Calculated properties

We ran r²SCAN on TiCo2Si (Fm-3m, #225) (remark: without LO-TO splitting) and found that its top zone-centre optical mode is 328 cm^-1.
We ran HSE06 on CsTlIn2I4 (P2/m, #10) (+1% uniaxial strain along [010]) and found that its calculated energy gap is 2.64 eV.
We ran LDA on ZrPtGe (F-43m, #216) and found that its electron effective mass m* is 1.10 mₑ.
When HfTi2IrAu2Al3 (Amm2) is calculated with TM, the E_f is -0.60 eV atom⁻¹.
We ran PBEsol on In2Al2N3As (Pm) (-3% biaxial strain in the (001) plane) and found that its electronic density of states near the Fermi level (within about 0.2 eV) is 0.148 states/eV per atom, its strain energy per atom is 18.80 meV per atom and its mean in-plane stress σ_∥ (positive = tensile) is -6.535 GPa.
We ran SevenNet-0 (machine-learned potential) on V3Mo5 (P4/mmm, #123) (-1.5% biaxial strain in the (001) plane, other dimensions held) (remark: without LO-TO splitting) and found that its top zone-centre optical mode is 236 cm^-1.
When TaGa (P2_1/m, #11) is calculated with r²SCAN, the lattice constant a is 3.502 Å, the b is 3.733 Å, the density is 12.87 g/cm^3, the mean distance to the closest neighbouring atom is 2.517 Å and the mean nearest-neighbour (NN) distance of tantalum for a coordination number of 11 is 2.885 Å.
We ran HSE06 on Al2Ga2P3As (P3m1, #156) and found that its calculated smallest valence-to-conduction band gap at the same k-point is 2.231 eV.
We ran r²SCAN on Sc4GeSe2O (P2/m, #10) and found that its calculated energy gap is 0.00 eV.
When stishovite (SiO2) (P42/mnm) is calculated with non-SCC DFTB (tight binding), the volume is 7.5 Å^3/atom. Experimentally, SiO2 (P42/mnm) has a volume of 7.75 Å³/atom (diffraction).
We ran r²SCAN on BeZnSeTe (Pmm2, #25) (+0.5% uniaxial strain along [001]) and found that its volume is 22.7 Å^3/atom.
When SrAl2GaGe (Imm2, #44) is calculated with PET-MAD-S 1.6 (machine-learned potential) (remark: without LO-TO splitting), the top zone-centre optical mode is 318 cm^-1.